With LDA, we obtain for ilmenite-type magnesium metastannate a calculated Eg of 3.00 eV. When MgSnO3 (phase not stated) is measured, the optical gap is 3.38 eV (film, direct allowed, spray-deposited from 1:1 Mg:Sn solution, annealed at 500 C, Tauc plot). Calculations on Er2CuAu (Fm-3m, No. 225) with r²SCAN+SOC yield a calculated Eg of 0.00 eV. With HISS, we obtain for MoV2TaC4 (R3m) a calculated Eg of 0.00 eV. Calculations on Cd3Zn4Se7 (R3m, No. 160) (-2% isotropic strain within the (0001) plane) with GW (G₀W₀@r²SCAN) yield a calculated Eg of 1.69 eV. With PBEsol, we obtain for ordered In0.4Ga0.4Al0.2As (I-4m2, No. 119) a calculated Eg of 0.24 eV. With HSE06, we obtain for HgTl2PbBr4 (C2/m, No. 12) a calculated Eg of 2.42 eV. Calculations on B3 aluminum antimonide (-0.75% isotropic strain within the (110) plane) with r²SCAN yield a calculated Eg of 1.40 eV. In experiments on unstrained AlSb (cubic, F-43m), the band gap is 1.62 eV (298 K). Calculations on SnFCl (P4/nmm) with PBEsol+U yield a calculated Eg of 2.23 eV. Calculations on TiP2O6F2 (P-3m1, No. 164) (+1.5% isotropic strain within the (0001) plane) with HSE06+D3 yield a calculated Eg of 3.99 eV. With HSE12s+SOC, we obtain for WSO2 (Cmmm) a calculated Eg of 0.00 eV. With HISS+SOC, we obtain for TiMo3Si2C6 (P3m1, No. 156) (+0.75% axial strain in the [0001] direction) a calculated Eg of 0.00 eV. Calculations on ScTiAl4 (F-43m, No. 216) with HSE06 yield a calculated Eg of 0.00 eV. With HISS, we obtain for fluorite-type AuIn2 a calculated Eg of 0.00 eV. When AuIn2 (Fm-3m) is measured, the band gap is 0 eV (a metal, no gap). Calculations on Hf5Al (Cmmm, No. 65) with r²SCAN-L yield a calculated Eg of 0.00 eV. Calculations on BaYS2F (P4/mmm, No. 123) with PBEsol0 yield a calculated Eg of 3.53 eV. With HSE06, we obtain for Ba2NbSnO6 (Fm-3m) a calculated Eg of 0.00 eV. Calculations on double perovskite Sr2AlTaO6 (Fm-3m) (-1.2% uniaxial strain along [001]) with ωB97X yield a calculated Eg of 10.37 eV. With r²SCAN+SOC, we obtain for YCoSi (P4/nmm, No. 129) a calculated Eg of 0.00 eV. With HSE06, we obtain for Fe5S4 (I4/m, No. 87) a calculated Eg of 0.00 eV. With HSE06, we obtain for BaSrGeTe5 (P1) a calculated Eg of 0.00 eV. Calculations on ordered Cd0.25Zn0.75Se (P-43m, No. 215) with TASK yield a calculated Eg of 2.52 eV. Experiment gives Cd0.25Zn0.75Se (alloy, F-43m) a band gap of 2.46 eV (film, 15 K, photoluminescence). With QSGW, we obtain for Li2TiTeO6 (R3) a calculated Eg of 6.35 eV. Experiment gives Li2TiTeO6 (Pnn2) a band gap of 3.67 eV. Calculations on ordered Mg0.25Cd0.25Zn0.5Te0.75S0.25 (Cm, No. 8) with evGW@r²SCAN yield a calculated Eg of 2.36 eV. Calculations on LiCuAl2O4 (R-3m, No. 166) (1/1 superlattice) with HSE06 yield a calculated Eg of 3.30 eV.